Q: What does PBE give for NbO₈TaY₂ (space group P1, No. 1) (2:2 superlattice)?
A: The enthalpy of formation is -3.1 eV per atom.

Task: estimate the LDA result for PtS₄Sn (space group C2/m, No. 12) (remark: doubtful).
Answer: mh* (harmonic average over directions) 0.493 mₑ

Task: estimate the PBEsol result for HfN₄TiZr₂ (space group Pmm2, No. 25) (1:1 superlattice).
Answer: mean Ti–neighbor distance (6 nearest neighbors) 2.196 Å

Task: estimate the PBEsol result for Ba2ZrPbO6 (space group P4/mmm) (1 + 1 superlattice) (remark: doubtful: the gap is so narrow that the bands may be inverted).
Answer: mh* (harmonic average over directions) 1.401 mₑ

Q: What does AM05 give for AlAsGaSb (space group Pm, No. 6) (1:1 superlattice) (remark: doubtful: it includes the strain energy of another functional's geometry)?
A: The enthalpy of formation is -0.2 eV per atom.

Q: What does PBE+D3(BJ) give for a sheet of TiS2 (two layers, turned 180°, S over Ti)?
A: The a-axis length is 3.362 Å, the mean NN distance is 2.412 Å, the height difference Δz between the highest and lowest atoms is 8.593 Å and the spacing d between monolayer centers in the bilayer is 5.724 Å.

Task: estimate the WC result for Ba₄BiSb (space group P4/mmm, No. 123) (2:2 superlattice).
Answer: Debye temperature (elastic) 159.8 K

Task: estimate the PBEsol result for Fe2CoAu (space group Pmmm).
Answer: net magnetic moment μ 1.8 μB per atom

Task: estimate the PBE result for As₂CoNi (space group P3̄m1, No. 164).
Answer: volume per atom 14 Å³ per atom

Task: estimate the LDA result for CoCu₄NiSn₂ (space group C2/m, No. 12) (2:2 superlattice).
Answer: volume per atom 13 Å³ per atom

Q: What does optB88-vdW give for wurtzite HgSe (space group P6₃mc, No. 186)?
A: The volume per atom is 30 Å³ per atom.
In experiments on HgSe (F-43m), the volume is 28.07 Å³/atom (diffraction).

Q: What does WC give for ClCsI₂Sn (space group P4/mmm, No. 123) (remark: doubtful: the gap is so narrow that the bands may be inverted)?
A: The CBM effective mass is 0.06 mₑ.

Q: What does r²SCAN give for AlAg (space group Pmma) (3 + 3 superlattice)?
A: The volume per atom is 16 Å³ per atom.
Experiment gives AlAg (R-3m) a volume of 17.18 Å³/atom (diffraction).

Q: What does Tersoff (force field) give for zinc-blende SiGe (space group F-43m) (1 + 1 superlattice)?
A: The GH is 56.96 GPa and the Young's modulus (Voigt–Reuss–Hill average) is 140.1 GPa.

Task: estimate the PET-OMat-S (machine-learned potential) result for Al2Ga2P3As (space group Pm) (2 + 2 superlattice).
Answer: enthalpy of formation -0.5 eV per atom

Q: What does GW (G0W0@PBE) give for hexagonal O₃Y₂ (space group P3̄m1, No. 164)?
A: The computed band gap is 5.7 eV.
In experiments on O3Y2 (bixbyite, Ia-3), the band gap is 5.5 eV.

Task: estimate the PET-MAD-S 1.6+D3(BJ) (machine-learned potential) result for Al₂AsPS₄Se₄ (space group P2, No. 3) (1:1 superlattice).
Answer: enthalpy of formation -0.6 eV per atom

Q: What does PET-MAD-S 1.6 (machine-learned potential) give for AlIrMo₆ (space group Pm3̄, No. 200) (1:1 superlattice)?
A: The GH is 116.7 GPa, the Young's modulus (Voigt–Reuss–Hill average) is 292.7 GPa, the maximum phonon frequency at Γ (simulation cell) is 320.3 cm⁻¹, the νH is 0.254, the polycrystalline longitudinal sound velocity is 5.714 km s⁻¹ and the S-wave velocity of the polycrystalline material is 3.280 km s⁻¹.

Q: What does r²SCAN give for AsMoP₂SbW (space group Pm, No. 6) (2:2 superlattice)?
A: The enthalpy of formation is -0.2 eV per atom.

Task: estimate the LDA result for TiNbMo2 (space group C2/m).
Answer: electronic DOS in a window of about ±0.4 eV centered on the Fermi energy 1.038 states/eV per atom

Q: What does MACE-MPA-0 (machine-learned potential) give for AgCuInNi (space group P4/mmm, No. 123) (2:2 superlattice)?
A: The enthalpy of formation is 0.0 eV per atom.

Task: estimate the MACE-MPA-0 (machine-learned potential) result for LaLu₂O₆Sc (space group P3m1, No. 156) (2:2 superlattice).
Answer: enthalpy of formation -3.6 eV per atom

Q: What does MACE-MPA-0 (machine-learned potential) give for Al2LaSbO6 (space group P4/mmm) (2 + 2 superlattice)?
A: The enthalpy of formation is -2.7 eV per atom.

Q: What does PBE give for MgO₆Si₂Zn (space group Cm, No. 8) (1:1 superlattice) (remark: doubtful)?
A: The mh* (harmonic average over directions) is 3.205 mₑ.